First-principles data

SrPbSn2O6 [P4/mmm] was studied in PBEsol, where its bulk elastic modulus equals 160 GPa.
Within PET-OMat-S (machine-learned potential), LaFeO3 [Pnma] (+1.5% (010) biaxial strain) is found to have an E_strained − E_unstrained of 4.446 meV per atom and a mean biaxial stress (tension positive) of 3.708 GPa.
A two-dimensional (2D) nanosheet of NiTiO2Br2 was studied in RPBE (remark: doubtful), where its ionization energy equals 5.90 eV.
Within SevenNet-l3i5 (machine-learned potential), Ag2InGaTe4 [Fmm2] is found to have an energy relative to the I-4 ordering of 5.509 meV per atom.
Within WC, Cs2PdF6 [Fm-3m] (uniaxial strain ε = -2% along [111]) is found to have a cell volume per atom of 18.6 A^3/atom. As measured, unstrained Cs2PdF6 (Fm-3m) has a volume of 20.25 Å³/atom (diffraction).
Mo4S4Se3Te [Pm] was studied in r²SCAN+rVV10, where its heat of formation equals -0.84 eV/atom.
Cr2SeO4F2 [C2/c] was studied in PBE+U, where its largest local spin magnetic moment μ_spin equals 3.750 μ_B.
NbSn2 [Fddd] (uniaxial strain ε = +2.4% along [001]) was studied in PBEsol, where its cell volume per atom equals 22.2 A^3/atom. In experiments on unstrained NbSn2 (Fddd), the volume is 22.12 Å³/atom (diffraction).
BaSnO2 [Pma2] was studied in rev-vdW-DF2, where its cell volume per atom equals 19.7 A^3/atom.
Sc2Sb2S3Se3 [R3m] (at 1 GPa) was studied in PBE+D3(BJ), where its me* equals 0.88 m_0.
Within PET-OMAD-S (machine-learned potential), Al6N5P [P3m1] is found to have a Voigt–Reuss–Hill shear modulus of 85.99 GPa, an E_Hill of 218.9 GPa, a c11 of 269.1 GPa, a c12 of 100.8 GPa, a c13 of 99.90 GPa and a c33 of 307.4 GPa.
LiCaGaAs2 [P3m1] (-1.2% (0001) biaxial strain) was studied in r²SCAN, where its E_strained − E_unstrained equals 2.468 meV per atom and its mean biaxial stress (tension positive) equals -1.530 GPa.
Within LDA, ordered PbS0.5Se0.5 [Pmm2] (remark: doubtful: the gap is so narrow that the bands may be crossed or inverted) is found to have a computed E_gap of 0.07 eV. As measured, PbS0.5Se0.5 (alloy, Fm-3m) has a band gap of 0.33 eV (300 K).
Within PBE+D3(BJ), a two-dimensional (2D) nanosheet of PbGeS2Se2 (remark: doubtful) is found to have an electron work function of 5.61 eV.
LiInO2 [P-6m2] was studied in PBE, where its wavenumber of the lowest-lying optical phonon at the Brillouin zone centre (negative if imaginary) equals 172.9 cm-1.
stannite Cu2HgGeS4 (+0.75% (001) biaxial strain) was studied in r²SCAN, where its computed minimum direct band gap equals 0.242 eV. Experimentally, unstrained Cu2HgGeS4 (high-temperature orthorhombic, Pmn21) has a band gap of 1.6 eV.
FeS2 [Pnnm] (keeping the FeSe2 lattice) was studied in PBEsol, where its Voigt–Reuss–Hill shear modulus equals 77.86 GPa, its E_Hill equals 157.2 GPa, its Poisson's ratio (Hill) equals 0.009, its longitudinal sound speed in the polycrystalline material equals 6.138 km s⁻¹ and its polycrystalline shear wave velocity equals 4.320 km s⁻¹. Experiment gives unstrained FeS2 (pyrite, Pa-3) a shear modulus of 125.8 GPa, a Young's modulus of 299.9 GPa, a Poisson's ratio of 0.15, a longitudinal speed of sound of 7.9 km/s and a transverse speed of sound of 5.45 km/s.
Ti2HfCN2 [P3m1] (-3% (11-20) biaxial strain) was studied in PBE, where its electronic density of states near the Fermi level (within about 0.2 eV) equals 0.332 states/eV per atom, its E_strained − E_unstrained equals 35.14 meV per atom and its mean biaxial stress (tension positive) equals -18.58 GPa.
Within PBE, cubic Rb2SiF6 [Fm-3m] (+1% uniaxial strain along [001]) is found to have a volumetric mass density of 3.212 g/cm^3, a nearest-neighbor distance averaged over all atoms of 2.021 Å, a d_min(Rb–first shell) of 3.080 Å, a longest Rb–X distance (X = first-shell neighbor) of 3.096 Å and a mean lateral strain ε_lat of -0.296 %. Measurements on unstrained Rb2SiF6 (Fm-3m) find a density of 3.332 g/cm³ (293 K).
Mo6PtAl [Pm-3] (+1% uniaxial strain along [001]) was studied in PBEsol, where its computed E_gap equals 0.00 eV.
KCdCl3 [Pm-3m] was studied in PW91, where its computed E_gap equals 1.78 eV.
Cs5RbCl6 [P2/m] was studied in WC, where its wavenumber of the lowest-lying optical phonon at the Brillouin zone centre (negative if imaginary) equals 35.63 cm-1.
Within PBEsol, SiGe [Pmma] (+2.4% uniaxial strain along [001]) (remark: doubtful: the gap is so narrow that the bands may be crossed or inverted) is found to have a computed E_gap of 0.14 eV. Experimentally, Si0.5Ge0.5 (alloy, amorphous) has an optical gap of 1.45 eV (film, hydrogenated a-Si,Ge:H, about 50 at.% Ge, glow discharge, Tauc plot).
InGa3Al2N6 [Cm] (+3% (001) biaxial strain) was studied in LDA, where its E_strained − E_unstrained equals 20.67 meV per atom and its mean biaxial stress (tension positive) equals 9.483 GPa.
Within r²SCAN, GeSi3 [P-4m2] (+1.5% biaxial strain in the (100) plane) is found to have an E_strained − E_unstrained of 5.997 meV per atom and a mean biaxial stress (tension positive) of 3.066 GPa.
Within BLYP, a two-dimensional (2D) nanosheet of WAsBr (remark: doubtful) is found to have an ionization energy of 5.45 eV.
Within PBE, HfTi2Ta3N6 [Pmm2] (-1.5% uniaxial strain along [001]) is found to have an electronic density of states near the Fermi level (within about 0.4 eV) of 0.417 states/eV per atom, an E_strained − E_unstrained of 2.399 meV per atom and a uniaxial normal stress (compression negative) of -4.729 GPa.
cubic SrSnO3 [Pm-3m] was studied in PBEsol (remark: doubtful: it includes the strain energy of another functional's geometry), where its total-energy difference E − E_I4/mcm equals 38.03 meV per atom.
SnPbSi6 [R3m] was studied in RPBE, where its cell volume per atom equals 24.9 A^3/atom.
CdHgSe2 [P-4m2] (at 1 GPa) was studied in LDA, where its (V − V0)/V0 equals -1.638 %.
Within MACE-MPA-0 (machine-learned potential), MnFeCoNi5 [Pmm2] is found to have a wavenumber of the lowest-lying optical phonon at the Brillouin zone centre (negative if imaginary) of 145.4 cm-1.
tausonite (SrTiO3) (uniaxial strain ε = +1.5% along [111]) was studied in PBE, where its computed E_gap equals 1.76 eV. When unstrained SrTiO3 (perovskite, Pm-3m) is measured, the band gap is 3.25 eV (indirect).